PBE predicts that cementite-type Pd₃P has a density of states N(E) averaged over approximately EF ± 0.4 eV of 0.381 states/eV per atom.
PBE+D3(BJ) gives a two-dimensional (2D) nanosheet of monoclinic S6 Sn2 V1 [C2/m] (2-layer-thick film) a cleavage energy Ecl of 0.3 J/m2.
PBE0+D3(BJ) predicts that In4Ga4As3P5 [Amm2] (remark: doubtful: it includes the strain energy of another functional's geometry) has an excess enthalpy over a mechanical mixture of Amm2 InGaAs₂ and Amm2 InGaP₂ of 3.737 meV per atom.
LDA predicts that the (0001) surface of hexagonal diamond Sn [P63/mmc] (3.9 Å film, hydrogen-capped) (remark: doubtful: it includes the strain energy of another functional's geometry) has an E_surf with the bulk solid and H₂ molecules as reference states of 0.291 J/m2.
r²SCAN predicts that VNbO4 [I41md] has a net spin moment of 0.3 Bohr magnetons per atom.
PET-OMAD-S (machine-learned potential) gives a two-dimensional (2D) nanosheet of Mo4 S1 Se3 Te4 (remark: doubtful: the cell and its end members may not have kept one structure) an alloy formation energy referenced to the corresponding MoSTe and MoSeTe sheets of -1.349 meV per atom.
PBE gives Mn substituting for Fe in FeTeSe [Pmn21] (12.5% Mn) a total magnetic moment per cell of 1 Bohr magnetons and a largest local magnetic moment (spin contribution) of 1.407 Bohr magnetons.
r²SCAN gives Y4P2Se3 [P-6m2] a calculated band gap Eg of 0.0 eV.
HSE06@PBE gives a two-dimensional (2D) nanosheet of monoclinic Bi1 Sb3 Se2 Te4 [Pm] (1L) a calculated band gap Eg of 1.2 eV.
LDA predicts that Zn substituting for Au in AuCuO [Cmme] (1 in 8) has a ΔE_sub of -1.0 eV.
r²SCAN predicts that a (001)-oriented surface of cubic YP (yttrium phosphide) [Fm3̄m] (t_film = 11.2 Å) has a surface energy of 0.8 J/m2.
r²SCAN gives a two-dimensional (2D) nanosheet of Nb1 S1 Te3 W1 a vacuum work function of 5.1 eV.
r²SCAN gives trigonal Al1 In1 P1 Sb1 [P3m1] a calculated max. energy gap near EF of 0.429 eV and a calculated HOMO-LUMO energy gap ΔEHL of 0.429 eV.
PBEsol gives Fe3Co2Ni [Cmmm] a lattice parameter a of 3.820 Å, a unit cell dimension b of 11.47 Å, a unit cell dimension c of 3.039 Å, a density ρ of 8.583 g/cm^3, a ⟨dNN⟩ of 2.431 Å and a separation of the closest pair of atoms of 2.422 Å.
PBE predicts that neutral antisite Ni on the Zn sublattice (Ni_Zn) (6-fold site) in hexagonal Ni3 O8 Zn2 [P6₃mc] (26 atoms per supercell, pure elements as reference) has a defect formation energy of 0.6 eV.
Measurements on Cu1 Mg1 P1 (Pnma) find a = 6.532, b = 3.835, c = 7.17 Å (X-ray diffraction, on the paper's own axes). PBEsol gives orthorhombic Cu1 Mg1 P1 [Pnma] a lattice parameter a of 6.461 Å, a unit cell dimension b of 3.816 Å, a unit cell dimension c of 7.034 Å, a density ρ of 4.551 g/cm^3, a ⟨dNN⟩ of 2.446 Å and a separation of the closest pair of atoms of 2.379 Å.
PBEsol predicts that orthorhombic Ga1 S6 Ti2 Tl1 [Pmm2] has a lattice parameter a of 4.776 Å and a unit cell dimension b of 9.147 Å.
SevenNet-0 (machine-learned potential) gives a neutral vacant Ti site (Va_Ti) (14-fold site) in hexagonal B1 Si2 Ti6 [P6̄2m] (27 atoms per supercell, pure elements as reference) a defect formation energy of 2.7 eV.
SCAN predicts that a (001)-oriented surface of beta-TaNO [P2₁/c] (t_film = 10.1 Å) has a VBM depth below vacuum of 7.2 eV.
MACE-MPA-0 (machine-learned potential) gives trigonal C4 Cu1 Ir1 Rb4 [P3̄m1] an elastic tensor component C44 of 4.91 GPa.
PBEsol gives Al incorporated on the Co sublattice (Al_Co) (site 3 of 6) in trigonal Co3 Zn2 [P3m1] (dopant: Al, 16.7%) a density of states N(E) averaged over approximately EF ± 0.4 eV of 0.830 states/eV per atom, a spin polarization near EF of -40.01 % and a largest local magnetic moment (spin contribution) of 1.616 Bohr magnetons.
HSE06@PBE predicts that a two-dimensional (2D) nanosheet of rhombohedral Ga1 In1 Se1 Te1 [R3m] (2-layer-thick film) has a calculated lowest direct bandgap of 1.747 eV.
HSE06 predicts that the (100) surface of Ruddlesden–Popper Cs2CdCl4 [I4/mmm] (13.4 Å film) has an electron affinity χ of 2.6 eV.
HSE03 gives a two-dimensional (2D) nanosheet of monoclinic S1 Se1 Sn1 [P2₁/m] (2-layer-thick film) an electron affinity χ of 5.2 eV.
PBEsol gives a (110)-oriented surface of zinc-blende ZnSe [F4̄3m] (t_film = 6.0 Å) a ⟨dNN⟩ of 2.394 Å, a film thickness measured between the outermost atomic centers of 4.293 Å and a separation of the closest pair of atoms of 2.377 Å.
revPBE+D3(BJ) predicts that a (001)-oriented surface of tetragonal LiAlO₂ (lithium aluminate) [P4₁2₁2] (t_film = 6.3 Å) has a VBM depth below vacuum of 6.3 eV.
PBEsol gives cubic In4 P3 Sb1 [P4̄3m] (remark: doubtful) a Voigt–Reuss–Hill shear modulus of 19.57 GPa, a Young's modulus (Voigt–Reuss–Hill average) of 52.81 GPa, a largest normal-mode wavenumber at the simulation cell's Brillouin-zone center of 294.9 1/cm, a polycrystalline Poisson's ratio ν (Hill average) of 0.349, an empirical-model Hv of 2.955 GPa and a longitudinal wave speed cL in a polycrystal of 4.082 km/s.
LDA gives a (100)-oriented surface of orthorhombic Ge1 O4 Si1 [Pmn2₁] (t_film = 8.4 Å) an electron affinity χ of 6.2 eV.
PBE gives neutral antisite Fe on the La sublattice (Fe_La) in rhombohedral Al1 Fe1 La2 O6 [R3̄] (cell size N_atoms = 40) (remark: not the ground state) a largest local magnetic moment (spin contribution) of 3.804 Bohr magnetons.
PBE gives a (111)-oriented surface of L12 Fe₃Pt [Pm3̄m] (t_film = 4.2 Å) (remark: doubtful: it includes the strain energy of another functional's geometry) a surface energy of 1.9 J/m2.
PBE gives P incorporated on the Ge sublattice (P_Ge) in cubic C1 Ge3 Si4 [P4̄3m] (1-in-12 replacement) a density of states N(E) averaged over approximately EF ± 0.4 eV of 0.131 states/eV per atom.
MACE-MPA-0 (machine-learned potential) gives orthorhombic Co1 Ge3 Ni2 Si3 [Imm2] a formation enthalpy of -0.3 eV per atom.